Calculated properties

C2H14Cl2CuN10O14 in P-1 was studied in HSE06 hybrid DFT, where its calculated direct band gap equals 4.36 eV.

Mn3CoMgO8 in R-3m was studied in r2SCAN+U, where its calculated band gap equals 1.52 eV.

C24H16Cl2Cu2N2O2 in P-1 was studied in r2SCAN+rVV10, where its per-atom electron population of the occupied N(2p) states equals 3.4, its centroid of the occupied N 2p PDOS (E_VBM = 0) equals -6.14 eV, its per-atom electron population of the occupied H(1s) states equals 0.7, its centroid of the occupied H 1s PDOS (E_VBM = 0) equals -7.17 eV, its per-atom electron population of the occupied Cu(3d) states equals 9.8 and its centroid of the occupied Cu 3d PDOS (E_VBM = 0) equals -1.01 eV.

Within r2SCAN meta-GGA, Ir3NbY2 in P6_3/mmc is found to have a Drude plasma frequency of 3.50 eV, an rms Fermi velocity ⟨v_F²⟩^(1/2) of 3.68 ×10⁵ m/s, a ρλ of 15.8 ×10⁻¹⁶ Ω m², a lowest Drude plasma frequency of 3.39 eV, a largest principal plasma frequency of 3.71 eV and a product of bulk resistivity and mean free path (ρ_0λ) along the optimal axis of 14.8 ×10⁻¹⁶ Ω m².

Na8I3Br4 in C2/m was studied in r2SCAN+rVV10, where its volume equals 30.6 Å³/atom.

Cs2CuBr7 in I4/mmm was studied in r2SCAN+rVV10, where its bandgap pressure coefficient α_P equals -51.5 meV/GPa, its calculated V(dE_g/dV) equals 0.86 eV, its calculated slope of the minimum direct gap vs. ln(V/V_0) equals 1.37 eV and its bulk modulus (K) equals 16.7 GPa.

Within r2SCAN+rVV10, C14H12CdO7 in Ima2 is found to have a mean Bader charge on cadmium atoms of 1.39 e, a mean Bader charge on hydrogen atoms of 0.27 e, a mean Bader charge on carbon atoms of 0.29 e and a mean Bader charge on oxygen atoms of -1.24 e.

Within HSE06 hybrid DFT, C4H6Cl4Cu4N4 in P21/c is found to have a calculated band gap of 1.25 eV.

Within r2SCAN meta-GGA, ScY2Rb3O6 in C2/m is found to have an electron mass parallel to the b-axis of 0.58 m0, an effective mass of conduction electrons along a direction inclined 2° to the reciprocal lattice vector a* of 0.60 m0 and an electron effective mass along a direction 2° from [001] of 0.70 m0.

CuGe2SiAs4 in Fmm2 was studied in r2SCAN meta-GGA, where its mean Bader charge on copper atoms equals 0.23 e, its mean Bader charge on germanium atoms equals 0.44 e, its mean Bader charge on silicon atoms equals 1.13 e and its mean Bader charge on arsenic atoms equals -0.56 e.

Within r2SCAN meta-GGA, Zn2LaGe2 in I4/mmm is found to have an imaginary part of the dielectric constant due to interband transitions at 3 eV of 15 and an imaginary part of the dielectric constant due to interband transitions at 5 eV of 6.0.

GaFeMn2 in P4/mmm was studied in r2SCAN meta-GGA, where its net spin moment equals 0.00 μB per atom. In experiments on GaFeMn2 (tetragonal Heusler (D0_22-type), I4/mmm), the saturation moment per atom is 0.1775 μB (5 K, magnetometry).

Sc6Ge2SbTe3 in C2/m was studied in r2SCAN meta-GGA, where its per-atom electron population of the occupied Sb(5s) states equals 1.6, its band center ε_5s − E_F of occupied Sb states equals -9.90 eV, its per-atom electron population of the occupied Sb(5p) states equals 4.0, its band center ε_5p − E_F of occupied Sb states equals -2.91 eV, its per-atom electron population of the occupied Te(5s) states equals 1.7 and its band center ε_5s − E_F of occupied Te states equals -12.25 eV.

Within r2SCAN meta-GGA, KGeBS4 in P21 is found to have a volume of 23.7 Å³/atom.

Within r2SCAN meta-GGA, YPtZn in Pnma is found to have a density of states at the Fermi level of 0.48 per eV per atom.

Sn2GaAu3 in I4/mmm was studied in r2SCAN meta-GGA, where its maximum ρλ over the transport axes equals 8.60 ×10⁻¹⁶ Ω m².

Within r2SCAN+U, Cu2Sr2TeO6Br2 in P2_1/c is found to have an average Bader volume of Sr of 18.8 Å^3, an average Bader volume of Cu of 9.8 Å^3, an average Bader volume of Te of 8.5 Å^3, an average Bader volume of Br of 39.8 Å^3 and an average Bader volume of O of 13.5 Å^3.

Within r2SCAN meta-GGA, GaNi3Y4 in Pmm2 is found to have an ε′(633 nm) of -4.9 and an ε″(633 nm) of 17.

Within r2SCAN shifted to the HSE06 gap, CaSO3 in P21/m is found to have a refractive index extrapolated to infinite wavelength of 1.78, an ε_inf of 3.18, a 589 nm refractive index of 1.80, an optical birefringence (λ → ∞) of 0.110, a birefringence Δn at 589 nm of 0.116 and an Abbe coefficient of 51.

β-Zr2N2S was studied in GW (G0W0@r2SCAN), where its calculated band gap equals 1.50 eV. As measured, Zr2N2S (P63/mmc) has an optical gap of 2.9 eV (film, nanostructure, 99 nm, ellipsometry).

MnPd9Sb2 in P4/mmm was studied in r2SCAN meta-GGA, where its shear modulus G equals 58.5 GPa, its elastic modulus (E) equals 157 GPa, its Poisson's ratio equals 0.34, its crystal density equals 11 g/cm3, its bulk modulus (K) equals 162 GPa and its Ranganathan–Ostoja-Starzewski anisotropy index equals 0.24.

Within r2SCAN+U, PtMnNi2O8 in P2/m is found to have a bulk modulus B_0 of 144 GPa.

Within r2SCAN shifted to the HSE06 gap, Y2OSe2 in Ibam is found to have an index of refraction for a-polarized light (589 nm) of 2.57, a refractive index at 589 nm for light polarized along b of 2.84 and an index of refraction for c-polarized light (589 nm) of 2.66.

Nb4CoSi in P4/mcc was studied in r2SCAN meta-GGA, where its average Bader volume of Nb equals 16.0 Å^3, its average Bader volume of Co equals 14.4 Å^3 and its average Bader volume of Si equals 17.0 Å^3.